CdZn5S4Te2 in P3m1, P-for-S substitution (PS) (site 4 of 4), substitution level 1/16
functional: PET-OMAD-S (machine-learned potential)
substitution energy: 1.86 eV

Cu2CdSnBi2 in P-4m2
functional: DFT (LDA)
remark: doubtful: it includes the strain energy of another functional's geometry
energy of mixing from CuSnBi and CuCdBi in the F-43m structure: 12.37 meV/atom

AuAg2In in I-4m2, Sn substituting for In, 1 in 8
functional: DFT (PBEsol)
density of states within about 0.4 eV of the Fermi level: 0.278 states/eV per atom

CoCuAl2 in Fm-3m
functional: hybrid DFT (HSE06)
density of states within about 0.4 eV of the Fermi level: 0.393 states/eV per atom

Pt4LiCu11 in Pmmm, middle pair
functional: hybrid DFT (HSE06)
remark: doubtful: it includes the strain energy of another functional's geometry
interaction energy of the pair (negative for attraction): 0.057 eV

Cs2SrMnBr6 in P-3m1, neutral Cs vacancy, 30-atom cell
functional: DFT (PBEsol)
net spin moment of the cell: 14 μB
largest spin moment on one atom: 4.223 μB

BaMo3Te3 in P63/m
functional: rMS-RPBEl
remark: doubtful: it includes the strain energy of another functional's geometry
formation energy: -0.62 eV per atom

Mg3Y3IrCuZn in P3, neutral C in an interstitial position (C_{i}), 27 atoms per supercell
functional: DFT (LDA)
density of states within about 0.4 eV of the Fermi level: 0.708 states/eV per atom

cubic BaFeO3 in Pm-3m, vanadium-for-Fe substitution, substitution level 1/7
functional: PBEsol+DMFT
largest lasting moment of a d shell in the paramagnet: 3.946 μB
largest instantaneous moment of a d shell: 4.083 μB

monoclinic KO3Cl
functional: MACE-MPA-0 (machine-learned potential)
volume: 19.1 Å³ per atom
measured: volume 17.05 Å³/atom (diffraction)

Mn3Pt2Ni5 in Pmmm
functional: DFT (r2SCAN)
density of states within about 0.2 eV of the Fermi level: 0.528 states/eV per atom
spin polarisation near the Fermi level: -44.26 %
largest spin moment on one atom: 3.801 μB

Nb5VMo6Si4 in C2
functional: DFT (r2SCAN)
formation energy: -0.45 eV per atom